AlRhO3 in C2/m, No. 12 was studied in DFT (r2SCAN), where its formation energy from the elements equals -2.03 eV per atom.

Within HSE06+D3, GaAlTe2 in R3m is found to have a formation energy from the elements of -0.40 eV per atom.

Within HSEsol, Cu2B2Se3S in Pmn21, No. 31 is found to have a formation energy from the elements of -0.29 eV per atom.

B8 beryllium sulfide was studied in hybrid DFT (HSE06), where its formation energy from the elements equals -0.64 eV per atom. In the lab, BeS (F-43m) shows a formation enthalpy of -233 kJ/mol (298 K, thermochemical tables).

Within DFT (r2SCAN), NdNiAl4Ge2 in R-3m, No. 166 is found to have a formation energy from the elements of -0.56 eV per atom.

Sr8Ni7H24 in Pm-3m, No. 221 was studied in DFT (r2SCAN), where its formation energy from the elements equals -0.49 eV per atom.

RhSnSbO6 in Cmmm, No. 65 was studied in DFT (r2SCAN), where its formation energy from the elements equals -1.48 eV per atom.

Within DFT (r2SCAN), ZnSeS2 in Ama2, No. 40 is found to have a formation energy from the elements of -0.34 eV per atom.

Within DFT (r2SCAN), CsNdSb4O12 in P-31m is found to have a formation energy from the elements of -1.95 eV per atom.

Within r2SCAN+rVV10, In2Te3Se2 in C2/m, No. 12 is found to have a formation energy from the elements of -0.41 eV per atom.

Within DFT (r2SCAN), BaSrGa3 in Cmcm, No. 63 is found to have a formation energy from the elements of -0.54 eV per atom.

SrCaVMoO6 in Pc was studied in DFT (r2SCAN), where its formation energy from the elements equals -2.84 eV per atom.